Calculated properties

Formula & Space group & Case & Functional & Calculated energy gap [eV] & lab value \\
\hline
orthorhombic MoWBC$_2$ & Imm2, no. 44 & 1/1 superlattice & GGA-PBEsol & 0.00 & - \\
orthorhombic Sn$_3$Se & Pmm2, no. 25 & - & HSE & 0.00 & - \\
monoclinic ordered RbAl$_{0.5}$Ga$_{0.5}$S$_2$ & Pm, no. 6 & 2/2 superlattice & HSEsol & 3.98 & - \\
monoclinic ordered Mo$_{0.75}$W$_{0.25}$TeSe & Pm, no. 6 & - & r2SCANh & 1.42 & - \\
PdRu & P-6m2 & 3 + 3 superlattice & N12 & 0.00 & - \\
CaCu2O3 & Pmmn & - & HSE & 0.00 & - \\
Ru (ruthenium) & - & - & LAK & 0.00 & band gap = 0 eV (hexagonal, a metal, no gap) \\
CaO (calcium oxide) & - & - & GGA-PBEsol & 3.54 & band gap = 7.0 eV \\